First-principles data

Mn₃NiN (space group P4̄m2)
functional: PBEsol
volume per atom: 10.5 Å³ per atom
lab value: Mn3NiN (Pm-3m): volume 11.74 Å³/atom (diffraction)

α-GeTe, +0.8% biaxial strain in the (11-20) plane
functional: PET-OMat-S (machine-learned potential)
volume per atom: 28.7 Å³ per atom
lab value: unstrained GeTe (Fm-3m): volume 26.81 Å³/atom (diffraction)